## Na₃Pd in Pnma
r²SCAN results
average volume per atom: 25.7 Å³/atom

## AcTa₂O₆ in Cmmm
r²SCAN+rVV10 results
average volume per atom: 14.1 Å³/atom

## pyrite-type ruthenium diselenide
r²SCAN results
average volume per atom: 17.7 Å³/atom
experiment: volume 17.41 Å³/atom (diffraction)

## Rb2NiZn6 in P321
PBEsol results
average volume per atom: 26.7 Å³/atom

## RbRe₂O₆ in Fd3̄m
r²SCAN results
average volume per atom: 14.8 Å³/atom

## strontium gallate (SrGa₂O₄) in P2₁
r²SCAN results
average volume per atom: 14.5 Å³/atom
experiment: SrGa2O4 (P21/c): volume 14.42 Å³/atom (diffraction)

## CuMg2Se6 in P21/c
r²SCAN+rVV10 results
average volume per atom: 21.7 Å³/atom

## ZnPdO₃ in R3c
r²SCAN+rVV10 results
average volume per atom: 10.3 Å³/atom

## VRe₂B in Cmcm
r²SCAN results
average volume per atom: 12.0 Å³/atom

## Sc2WC2N in P-3m1
revTPSS results
average volume per atom: 11.1 Å³/atom

## K₃Na₂LiAsP₁₇ in P1
r²SCAN results
average volume per atom: 25.8 Å³/atom

## YGeH in Cmcm
vdW-DF-cx results
average volume per atom: 15.1 Å³/atom

## tetragonal YC2 in I4/mmm
r²SCAN results
average volume per atom: 13.9 Å³/atom
experiment: volume 13.95 Å³/atom (diffraction)

## BaSrBiInO₆ in P2₁
r²SCAN results
average volume per atom: 14.7 Å³/atom

## Ta₂B₂C in R3̄m
r²SCAN results
average volume per atom: 9.9 Å³/atom

## ordered Hg₀.₅Zn₀.₅Se in Pna2₁
r²SCAN results
average volume per atom: 25.9 Å³/atom

## La₂IrTe in R3̄m
r²SCAN results
average volume per atom: 30.4 Å³/atom

## Co2Pt6BeSi3 in F-43m
r²SCAN results
average volume per atom: 14.2 Å³/atom

## Ti2H3Se in P-3m1
r²SCAN results
average volume per atom: 10.9 Å³/atom

## yttrium disulfide (YS₂) in P4/nmm
vdW-DF3-opt2 results
average volume per atom: 19.4 Å³/atom

## PF3 in Pnma
HSE06+D3 results
average volume per atom: 18.7 Å³/atom

## Hf₂TiB₆ in P6/mmm
r²SCAN results
average volume per atom: 9.4 Å³/atom

## In₁₁S₁₆ in R3̄m
PBEsol results
average volume per atom: 23.3 Å³/atom

## Pt₄AgIn₅ in P3m1
r²SCAN results
average volume per atom: 19.9 Å³/atom